Simulation summary

When Pd6SbTe2 in I4mm is calculated with TM, the density of states within about 0.2 eV of the Fermi energy is 0.531 states/eV per atom.

When MoNb₃Ti₂C₄ in P3m1, no. 156 is calculated with WC, the density of states within about 0.2 eV of the Fermi energy is 0.741 states/eV per atom.

We ran DFT-HSE06 on NiTa₂VSi₄ in Pmm2, no. 25 (at 3 GPa) and found that its density of states within about 0.2 eV of the Fermi energy is 0.258 states/eV per atom.

When Ca2Al3Ga5 in Amm2 (+3% biaxial strain in the (010) plane, other dimensions held) is calculated with DFT-HSE06, the density of states within about 0.2 eV of the Fermi energy is 0.197 states/eV per atom.

When Ir₂RuNb in P4/mmm, no. 123 is calculated with SCAN, the density of states within about 0.2 eV of the Fermi energy is 0.601 states/eV per atom and the average electron speed at the Fermi level is 5.415 10⁵ m/s.

We ran DFT-PBEsol on Ni₄Co₅Rh in P3m1, no. 156 and found that its density of states within about 0.2 eV of the Fermi energy is 1.096 states/eV per atom, its spin polarisation in the vicinity of the Fermi level is -56.20 % and its highest spin moment of any atom is 1.766 μB.

We ran DFT (LDA) on Ni₇Co in I4/mmm, no. 139 and found that its density of states within about 0.2 eV of the Fermi energy is 1.465 states/eV per atom, its spin polarisation in the vicinity of the Fermi level is -76.35 % and its highest spin moment of any atom is 1.678 μB.

When Mg₃Sc₂Ge in Pm, no. 6 (on the lattice of Sc2Pb3Ge) is calculated with DFT-PBEsol (remark: doubtful: it relaxed to a cell whose proportions differ from the given one's by over 8%), the density of states within about 0.2 eV of the Fermi energy is 0.658 states/eV per atom.

When GaAu in P2₁/m, no. 11 (on the lattice of AuAl) is calculated with DFT-PBEsol, the density of states within about 0.2 eV of the Fermi energy is 0.239 states/eV per atom, the Hill shear modulus is 39.42 GPa, the Hill-averaged Young's modulus is 107.0 GPa, the VRH Poisson's ratio is 0.356, the polycrystalline longitudinal sound velocity is 3.666 km/s and the polycrystalline shear wave velocity is 1.732 km/s.

When CoRu₂Sc in P4/mmm, no. 123 is calculated with DFT-PBEsol, the density of states within about 0.2 eV of the Fermi energy is 1.420 states/eV per atom, the average electron speed at the Fermi level is 3.134 10⁵ m/s, the spin polarisation in the vicinity of the Fermi level is -14.29 % and the highest spin moment of any atom is 0.458 μB.

We ran DFT-PBEsol on L10 PtNi in P4/mmm, no. 123 (+4.5% shear strain between [001] and [100]) and found that its density of states within about 0.2 eV of the Fermi energy is 1.607 states/eV per atom, its average electron speed at the Fermi level is 3.040 10⁵ m/s, its spin polarisation in the vicinity of the Fermi level is -35.96 %, its highest spin moment of any atom is 0.617 μB, its energy difference ΔE with respect to the unstrained lattice is 11.22 meV per atom and its shear component of the stress tensor is 6.099 GPa. Measurements on unstrained Ni0.5Pt0.5 (alloy, Fm-3m) find an ordered moment of 0.28 μB (for Ni, magnetic diffuse neutron scattering).

When BiScBa₂N₆ in P4/mmm, no. 123 (+1.6% uniaxial strain along [110]) is calculated with r²SCAN+SOC, the density of states within about 0.2 eV of the Fermi energy is 1.058 states/eV per atom, the energy difference ΔE with respect to the unstrained lattice is 0.609 meV per atom and the uniaxial stress (+ tensile, − compressive) is 0.865 GPa.